Computed values

With DFT-r2SCAN, we obtain for InZr [P4/mmm] a bulk modulus of 101 GPa.
With DFT-r2SCAN, we obtain for Ag2Se2Sr [I4_1/amd] a net spin moment of 0.00 μB per atom.
With DFT-r2SCAN, we obtain for C2CeTa [R-3m] a mean atomic volume of 13.6 Å³ per atom.
Calculations on Mg2O4Pb [P4_122] with HSEsol yield a net spin moment of 0.00 μB per atom.
With r2SCAN linear response, we obtain for CuHK2Mn2S4 [Aem2] (transition: Néel) a mean-field T_N from linear-response exchange constants of 557 K, a linear-response Curie–Weiss temperature ΘCW of -581 K, a linear-response magnon bandwidth W of 61 meV and a magnon velocity from linear response of 27.6 km s⁻¹.
Calculations on Bi2Se3 (bismuth triselenide) [Pnnm] with r2SCAN+rVV10 yield a bulk modulus of 32 GPa. As measured, Bi2Se3 (rhombohedral tetradymite, R-3m) has a bulk modulus of 53 GPa (300 K, high-pressure powder XRD).
Calculations on Cu3FeLaO12Tc3 [R-3] with r2SCAN+U yield a site magnetic moment (max.) of 3.96 μB, a spontaneous magnetization of 0.05 T and an energetic preference for ferromagnetism over the lowest-lying alternative ordering of -183 meV per magnetic atom.
With DFT-r2SCAN, we obtain for AlCMoY [P2/c] a formation energy from the elements of -0.42 eV per atom.
Calculations on AlGaMnSeTe3 [P2] with DFT-HSE06 yield a calculated lowest direct bandgap of 2.12 eV.
With DFT-HSE06, we obtain for Al2ZrO5 [Pbam] a calculated bandgap of 4.27 eV.
With DFT-r2SCAN, we obtain for GaScZn2 [P3m1] a mean atomic volume of 16.9 Å³ per atom.
With DFT-r2SCAN, we obtain for Mg3MnN4Sc [Pmc2_1] (remark: the magnetic order is undecided) a site magnetic moment (max.) of 3.37 μB, a spontaneous magnetization of 0.00 T and a spin polarization ratio at the Fermi energy (absolute value) of 0.00 %.
With r2SCAN+U, we obtain for B2CrF2LiO4 [C2/c] a crystallographic density Dx of 3.53 g cm⁻³.
Calculations on alpha-Al2O3 [R-3c] with DFT-r2SCAN yield an αV/3 at 300 K (r2SCAN, full QHA) of 5.7 ppm/°C and a percentage of the positive CTE contribution offset by negative-Grüneisen modes at 300 K (r2SCAN) of 0.00 %. Experiment gives it a linear thermal expansion coefficient of 6.7 10⁻⁶/K (alumina substrate).
Calculations on B8Mo3Ti [P2_1/m] with r2SCAN, Reuss's bound at 300 K yield a r2SCAN Reuss-averaged bulk modulus at 300 K of 289.0 GPa.
Calculations on GaTa3N6 [P1] with DFT-r2SCAN yield a formation energy from the elements of -1.00 eV per atom.